{"formula": "orthorhombic antimony selenide iodide", "sg": "No. 62", "xc": "BLYP", "remark": "it relaxed far from the starting structure", "frequency of the highest optical mode at Γ with LO–TO splitting [cm^-1]": 213}
{"formula": "tetragonal gadolinium dicarbide", "sg": "No. 139", "xc": "rev-vdW-DF2", "average volume per atom [Å³ per atom]": 14.3}
{"formula": "åkermanite (dicalcium magnesium disilicate)", "observed": "C33 151 GPa (295 K, piezoelectric resonance), C44 30 GPa (295 K, piezoelectric resonance), C66 54 GPa (295 K, piezoelectric resonance)", "xc": "vdW-DF-cx", "c33 [GPa]": 154, "c44 [GPa]": 27.0, "c66 [GPa]": 58.7}
{"formula": "orthorhombic Eu3Sb4S9", "sg": "No. 62", "xc": "r2SCAN0", "magnetization M [Bohr magnetons per atom]": 1.31}
{"formula": "carlinite (dithallium sulfide)", "case": "on the r2SCAN+rVV10 structure", "observed": "band gap 1.12 eV (anti-CdI2-type superstructure, optical absorption)", "xc": "r2SCANh", "computed minimum direct band gap [eV]": 1.70}
{"formula": "xenotime terbium(III) phosphate", "observed": "volume 12.19 Å³/atom (diffraction)", "xc": "LAK", "average volume per atom [Å³ per atom]": 12.2}
{"formula": "TlSe-type thallium indium telluride", "xc": "optB88-vdW", "ΔH_f [eV/atom]": -0.37}
{"formula": "β-brass (CuZn)", "sg": "Pm-3m", "observed": "volume 12.77 Å³/atom (diffraction)", "xc": "HSE06+D3", "average volume per atom [Å³ per atom]": 12.2}
{"formula": "rock salt potassium hydride", "observed": "formation enthalpy -13.6 kcal/mol, or -0.295 eV/atom (298 K)", "xc": "PET-MAD (a learned potential that was trained on r2SCAN), at its own relaxed structure and not DFT's", "ΔH_f [eV/atom]": -0.31}
{"formula": "cubic mercury thiochromite", "sg": "No. 227", "observed": "saturation moment per atom 0.78 μB (spinel, in a saturating field, metamagnetic, spiral order in zero field)", "xc": "DFT-PBE", "magnetization M [Bohr magnetons per atom]": 0.86}
{"formula": "lillianite (Pb3Bi2S6)", "xc": "BLYP", "computed minimum direct band gap [eV]": 1.06}
{"formula": "D022 vanadium trialuminide", "observed": "a = 3.78, c = 8.322 Å (tetragonal)", "xc": "revPBE+D3", "unit-cell parameter a [angstrom]": 3.694, "unit-cell edge length c [angstrom]": 8.131}